DFT results

Q: What does PBE give for NbMo in Imma?
A: The volume per atom is 17 Å³ per atom.

Task: estimate the r²SCAN+rVV10 result for rock-salt ZrN in Fm-3m.
Answer: electronic density of states near the Fermi level (within about 0.2 eV) 0.322 states/eV per atom and average Fermi velocity 10.52 10⁵ m/s

Q: What does PBE+SOC give for AlCd<sub>2</sub> in I4/mmm (in the AlAu<sub>2</sub> lattice) (remark: doubtful)?
A: The average Fermi velocity is 12.45 10⁵ m/s.

Q: What does HSE06 give for CsCdIBr<sub>2</sub> in P4/mmm (in the CsPbIBr<sub>2</sub> lattice)?
A: The calculated energy gap is 0.9 eV.

Task: estimate the PBE+D3(BJ) result for Mo3ReS8 in Imm2, No. 44 (+5.4% [001]/[010] shear strain).
Answer: average nearest-neighbor distance ⟨d<sub>NN</sub>⟩ 2.390 Å, d<sub>min</sub>(Mo–first shell) 2.395 Å and maximum distance from Mo to its first-shell neighbors 2.441 Å

As measured, unstrained Cu2CdSnSe4 (tetragonal, I-42m) has a = 5.832 Å and a density of 5.77 g/cm³.
Task: estimate the PBE result for stannite Cu2CdSnSe4 in I-42m (+3% biaxial strain in the (001) plane).
Answer: lattice parameter along the a axis 6.086 Å, unit-cell edge length c 11.14 Å, ρ 5.426 g/cm^3, average nearest-neighbor distance ⟨d<sub>NN</sub>⟩ 2.516 Å, d<sub>min</sub>(Cu–first shell) 2.462 Å and maximum distance from Cu to its first-shell neighbors 2.462 Å

Task: estimate the rev-vdW-DF2 result for InBN<sub>2</sub> in Cmm2 (remark: doubtful: the gap is so narrow that the bands may be crossed or inverted).
Answer: calculated energy gap 0.1 eV

Q: What does PBEsol give for CdZnSeTe in P3m1 (uniaxial strain ∥ [11-20]: +1.6%, transverse dimensions constant) (remark: without LO-TO splitting)?
A: The highest phonon wavenumber at q = 0 (without LO–TO splitting) is 201 cm-1.

Q: What does r²SCAN+rVV10 give for SnSi<sub>3</sub>CGe<sub>3</sub> in Cm (+2.4% [001] uniaxial strain)?
A: The energy difference ΔE with respect to the unstrained lattice is 5.771 meV atom⁻¹ and the uniaxial tensile stress (negative in compression) is 3.916 GPa.

Q: What does PET-OMat-S (machine-learned potential) give for Al<sub>3</sub>GaP<sub>4</sub> in P-43m (biaxially strained by -1.6% in the (111) plane)?
A: The energy difference ΔE with respect to the unstrained lattice is 6.167 meV atom⁻¹ and the direction-averaged in-plane stress σ<sub>ip</sub> (positive for tension) is -3.026 GPa.

Experiment gives MnPd (Pm-3m) a = 3.15 Å (diffraction).
Q: What does PBEsol give for CsCl-type MnPd (remark: not the ground state)?
A: The ρ is 9.247 g/cm^3, the average nearest-neighbor distance ⟨d<sub>NN</sub>⟩ is 2.660 Å, the lattice parameter along the a axis is 3.071 Å and the Mn-site bond length averaged over the 8 nearest neighbours is 2.660 Å.

Q: What does LDA give for CoWSi<sub>2</sub> in P4/mmm?
A: The volume per atom is 12 Å³ per atom.

Q: What does LDA give for BaSrZr2O6 in Fm-3m (+1.12% shear strain between [110] and [001])?
A: The calculated direct band gap is 3.122 eV.

Task: estimate the PBEsol result for a nanosheet of HgBiSe<sub>2</sub>S.
Answer: electron affinity 4.5 eV

Task: estimate the PBE+D3(BJ) result for In4Se3S in P3m1.
Answer: B<sub>0</sub> 27 GPa

Q: What does PBE give for GePb<sub>5</sub> in I-4m2 (under 1 GPa)?
A: The electronic density of states near the Fermi level (within about 0.2 eV) is 0.243 states/eV per atom.

Task: estimate the vdW-DF-C09 result for a nanosheet of P (in-plane ε<sub>xx</sub> = ε<sub>yy</sub> = +0.8%).
Answer: frequency of the lowest Γ-point optical mode (negative values denote imaginary frequencies) 118.7 cm-1

Q: What does r²SCAN+rVV10 give for MgAl<sub>2</sub>HfO<sub>6</sub> in P4/mmm?
A: The B<sub>0</sub> is 225 GPa.

Q: What does PW91 give for HfTiGeSi3 in C2 (+2.4% biaxial strain in the (001) plane, other dimensions held)?
A: The electronic density of states near the Fermi level (within about 0.2 eV) is 0.359 states/eV per atom.

Q: What does PBE+U give for BaCoO<sub>2</sub> in P3<sub>1</sub>21?
A: The net magnetization is 0.0 Bohr magnetons per atom.

Task: estimate the r2SCAN result for GaScAl<sub>2</sub>O<sub>6</sub> in Pmma (Pmma configuration, 33% heteroatomic pairs).
Answer: energy per atom referenced to the Imm2 atomic arrangement -2.146 meV atom⁻¹

Task: estimate the PBEsol result for NbTiMo<sub>2</sub> in Fm-3m.
Answer: ΔE<sub>f</sub> -0.1 eV/atom

Task: estimate the PBE result for TiSi<sub>2</sub>O<sub>6</sub> in C2 (+1% biaxial strain in (100), no Poisson relaxation).
Answer: hole conductivity effective mass (directional harmonic mean) 2.992 m_0, energy difference ΔE with respect to the unstrained lattice 0.542 meV atom⁻¹ and direction-averaged in-plane stress σ<sub>ip</sub> (positive for tension) 0.657 GPa

Task: estimate the PBE result for TiGa<sub>3</sub>N<sub>4</sub> in Pm-3m.
Answer: ΔE<sub>f</sub> -0.3 eV/atom